CaLaAuZn [#216]; SOGGA; atomic volume 24.0 Å3/atom
CaPdAuZn [R3m]; r2SCAN+SOC; atomic volume 20.4 Å3/atom
Y₂HfO₅ [#15]; r²SCAN; atomic volume 14.1 Å3/atom
IrGaO4 [Cmmm]; GGA-PBEsol; atomic volume 10.4 Å3/atom
PtBiTe [#31], uniaxial [001] strain of +0.8%; GGA-PBEsol; atomic volume 25.9 Å3/atom
CdMg₂Te₃ [#44]; r²SCAN; atomic volume 34.3 Å3/atom
AgMgZnGaS₄ [#82]; r²SCAN; atomic volume 21.3 Å3/atom
Ru₃CuAl₂ [#123]; MACE-MPA-0 (machine-learned potential); atomic volume 13.4 Å3/atom
Sr2ZrTiO6 [Pm]; GGA-PBEsol; atomic volume 17.2 Å3/atom
NS₂O [#2], at a pressure of 2 GPa; HSE06+D3(BJ); atomic volume 16.3 Å3/atom
Ag2Ga2S3Se [R3m]; r2SCAN+D3(BJ); atomic volume 23.5 Å3/atom
Ta2SbAsO10 [P-4]; r2SCAN+D3(BJ)-ATM; atomic volume 12.7 Å3/atom
Nb4Mn [I4/m], +1% biaxial strain in the (001) plane; r2SCAN+rVV10; atomic volume 16.6 Å3/atom
Mg₃SnTe₄ [#121]; B1WC; atomic volume 35.7 Å3/atom
Ba₃SrNb₂O₉ [#164]; LDA; atomic volume 15.0 Å3/atom; vs observed: Ba3SrNb2O9 (P63/mmc): volume 16.33 Å³/atom (diffraction)
Mn2AlB2 MAB phase [Cmmm], -2% uniaxial strain along [100]; r²SCAN; atomic volume 8.8 Å3/atom; vs observed: unstrained Mn2AlB2 (Cmmm): volume 9.35 Å³/atom (diffraction)
Zr₆ScGa₂O₃ [#12]; GGA-PBEsol; atomic volume 16.2 Å3/atom
CsK₂Au₃Bi₂ [#166]; SevenNet-l3i5 (machine-learned potential); atomic volume 34.8 Å3/atom
Au₅Pt₃ [#123]; HSE06; atomic volume 16.6 Å3/atom
Rb₂CaCl₂I₂ [#139], -1% (001) biaxial strain; r²SCAN; atomic volume 37.8 Å3/atom
LiCa2NS [P4/mmm]; WC; atomic volume 17.2 Å3/atom
HfSeH₂ [#166], -1% (0001) biaxial strain; r2SCAN+rVV10; atomic volume 12.5 Å3/atom
Ga₂AlBSb₄ [#156]; r2SCAN+SOC; atomic volume 26.3 Å3/atom
Al6TeSe5 [C2/m]; GGA-PBEsol; atomic volume 20.5 Å3/atom